Simulation summary

We ran PET-MAD-S 1.6 (machine-learned potential) on Pb₂ZnS₂Se (Cm) (remark: without LO-TO splitting) and found that its top zone-centre optical mode is 297 cm-1.

When MoRu (P4/mmm) (constrained to the MoCu lattice) is calculated with PET-OMAD-S (machine-learned potential) (remark: without LO-TO splitting), the top zone-centre optical mode is 271 cm-1.

We ran PBE+D3(BJ) on Al₂PCl₂Br (P2/m) (strained +3% in shear between [001] and [010]) (remark: without LO-TO splitting) and found that its top zone-centre optical mode is 539 cm-1.

When unstrained VS2 (P-3m1) is measured, the highest zone-centre phonon is 390 cm⁻¹ (powder, 5 K, far-infrared absorption in a CsI pellet). We ran PBE+D3(BJ) on VS2 (P-3m1) (+1.2% biaxial strain in the (0001) plane) (remark: without LO-TO splitting) and found that its top zone-centre optical mode is 438 cm-1.